Computed values

Formula; Symmetry; Case; measured; Method; Remark; Result
BiTa3O9; Pc; (111) surface; -; r2SCAN; -; specific surface energy 0.95 J/m²
GaVO4; Pa-3; -; -; r2SCAN; -; bulk modulus B 17 GPa
Ba2Pd2Au; Cmce; -; -; PBEsol; -; net magnetic moment μ 0.00 μ_B/atom
NiCrO4; Cmcm; -; -; r2SCAN+U; -; net magnetic moment μ 0.00 μ_B/atom
Hf3V4O16; P-1; -; -; r2SCAN+U; -; atomic volume 11.1 Å^3/atom
In4S3; Pnnm; temperature: 300; -; Boltzmann equation in PBEsol; -; "average phonon thermal conductivity at room temperature from Boltzmann transport with the PBEsol functional 0.77 W/m·K; smallest principal value of the PBEsol BTE lattice thermal conductivity tensor at room temperature 0.57 W/m·K; κ_L,max/κ_L,min at room temperature from the PBEsol phonon BTE 1.96; average fractional linewidth Γ/ω at room temperature from the phonon BTE with PBEsol force constants 4.31 %; fraction of lattice thermal conductivity due to wave-like tunneling at room temperature from the Boltzmann transport equation with PBEsol 19.15 %"
HgBeTe2; I-42d; -; -; Kwant, on bands from HSE06 with spin-orbit coupling; -; "tunnel diode peak current density J_P 0.5 log₁₀ of A/cm²; zero-bias tunneling resistance -2.2 log₁₀ of Ω cm²; tunnelling current at a reverse bias of 0.3 V 2.8 log₁₀ of A/cm²"
Ni4VO4(PO4)F2; P21; -; -; r2SCAN+U; -; "G 43 GPa; Young's modulus E 111 GPa"
CdTe2; Pa-3; -; -; r2SCAN+rVV10; -; net magnetic moment μ 0.00 μ_B/atom
CaAg2Si2 (102) surface; P4/nmm; -; -; r2SCAN; -; specific surface energy 0.81 J/m²
ZnO; F-43m; -; ZnO (P63mc): highest zone-centre phonon = 552 cm⁻¹ (the silent B1 mode, at 10 K, by inelastic neutron scattering, on a single crystal); r2SCAN, harmonic; -; "r2SCAN frequency of the lowest optical mode at Γ (negative values denote imaginary frequencies) 390 cm⁻¹; ω_max(Γ) (r2SCAN, no LO-TO splitting) 390 cm⁻¹; softest cell-doubling zone-boundary phonon in r2SCAN (imaginary frequencies given as negative) 86 cm⁻¹; frequency of the leading phonon instability in r²SCAN (negative, 0 if no mode is unstable) 0 cm⁻¹; highest phonon frequency calculated with r2SCAN 563 cm⁻¹; mode-averaged phonon frequency ω_avg from the r2SCAN meta-GGA 319 cm⁻¹"
palladium monoxide (PdO); P4_2/mmc; temperature: 300; -; Boltzmann equation in PET-MAD, on a structure that the potential relaxed and DFT didn't; -; "relative coherence contribution to the lattice thermal conductivity at room temperature (BTE, machine-learned potential) 0.16 %; fractional four-phonon scattering rate Γ_4/Γ_tot of heat-carrying phonons at room temperature from the Boltzmann transport equation (BTE) using an ML interatomic potential 9.2 %; Λ at κ_cum/κ_L = 0.5 (MLP-based phonon BTE, 300 K) 112.4 nm; lattice thermal conductivity κ_a at room temperature (Boltzmann transport, ML potential) 69.08 W/m·K; κ_L along b at room temperature (BTE, MLIP) 69.08 W/m·K; c-axis κ_lat at room temperature from Boltzmann transport with a machine-learned force field 79.39 W/m·K"
V7Fe17Ga8; I4mm; double counting: fixed, bands: pbesol, kelvin: 600; -; PBEsol+DMFT at 600 K with a fixed double counting; sensitive to the assumed scattering; DMFT power factor in the paramagnetic state at 600 K 0.9 μW/(cm K²)
LiAuZn2 (221) surface; Fm-3m; -; -; r2SCAN; -; electron work function 3.78 eV
HgGaAlGeAs4; Pc; (010) surface; -; r2SCAN; -; specific surface energy 0.50 J/m²
Sr3Ni6Sb4As2; Immm; -; -; r2SCAN; -; ΔE_f -0.62 eV atom⁻¹
InSi2P (100) surface; P2_1/m; -; -; r2SCAN+rVV10; -; specific surface energy 0.85 J/m²
ThOBr2; R3m; -; ThOBr2 (phase not stated): formation enthalpy = -1130 kJ/mol (298 K); vdW-DF-cx; -; ΔE_f -2.63 eV atom⁻¹
GaAlN2; R3m; -; -; r2SCAN; -; ΔE_f -1.12 eV atom⁻¹
ZrTiN2; R-3m; -; -; PBEsol; -; atomic volume 10.6 Å^3/atom
MgTaN2; P6_3/mmc; -; -; r2SCAN; -; "G 167 GPa; Young's modulus E 408 GPa"
Li5Ti8O16; P1; -; -; r2SCAN; -; calculated E_g 0.00 eV
HgCo2O4; Fd-3m; -; -; r2SCAN+U; -; bulk modulus B 204 GPa
PbSnC4N2H16I6; P1; -; -; optB86b-vdW; -; atomic volume 17.4 Å^3/atom